DFT (PBE) run on TiPt2CoSi4 [Pm], uniaxial strain ∥ [010]: +0.75% finished: length of lattice vector a = 5.444 Å, b = 3.517 Å, lattice parameter c = 6.138 Å, density ρ = 8.609 g cm⁻³, nearest-neighbor distance averaged over all atoms = 2.406 Å, shortest Co nearest-neighbour distance = 2.329 Å
DFT (PBE) run on H2PbAlO2F3 [P-1], -1.2% isotropic strain within the (001) plane finished: length of lattice vector a = 4.987 Å, b = 6.396 Å, lattice parameter c = 6.985 Å, density ρ = 5.280 g cm⁻³, nearest-neighbor distance averaged over all atoms = 1.481 Å, shortest O nearest-neighbour distance = 0.983 Å; vs measured: H2PbAlO2F3 (P-1): a = 6.27, b = 6.821, c = 5.057 Å (X-ray diffraction, on the paper's own axes); unstrained H2PbAlO2F3 (artroeite, P-1): density = 5.36 g/cm³ (single crystal, specific gravity)
DFT (PBE) run on gamma-cuprous chloride finished: length of lattice vector a = 5.440 Å, density ρ = 4.085 g cm⁻³, nearest-neighbor distance averaged over all atoms = 2.356 Å; vs measured: a = 5.41 Å (cF8), density = 4.14 g/cm³ (cubic, 298 K)
DFT (PBE) run on ZrNiAuIn [P4mm] finished: length of lattice vector a = 3.376 Å, lattice parameter c = 6.521 Å, density ρ = 10.31 g cm⁻³, nearest-neighbor distance averaged over all atoms = 2.818 Å
r2SCAN meta-GGA run on K2ZrWO6 [P4/mmm], at 3 GPa finished: length of lattice vector a = 4.013 Å, lattice parameter c = 8.129 Å, density ρ = 5.697 g cm⁻³, nearest-neighbor distance averaged over all atoms = 2.122 Å, shortest K nearest-neighbour distance = 2.805 Å, maximum first-shell K–neighbour separation r_max = 2.907 Å
DFT (PBE) run on HfCo3B2 [R-3m] finished: length of lattice vector a = 8.350 Å, lattice parameter c = 9.040 Å; vs measured: a = 8.382, c = 9.114 Å (polycrystal, powder XRD)
PBE+D3(BJ) run on WMoSe4 [P-6m2], +1.2% isotropic strain within the (0001) plane finished: length of lattice vector a = 3.319 Å, lattice parameter c = 12.70 Å, density ρ = 8.167 g cm⁻³, nearest-neighbor distance averaged over all atoms = 2.540 Å, shortest W nearest-neighbour distance = 2.543 Å, maximum first-shell W–neighbour separation r_max = 2.543 Å
DFT (PBE) run on In3As2Sb [I-4m2] finished: length of lattice vector a = 4.495 Å, lattice parameter c = 18.89 Å, density ρ = 5.361 g cm⁻³, nearest-neighbor distance averaged over all atoms = 2.724 Å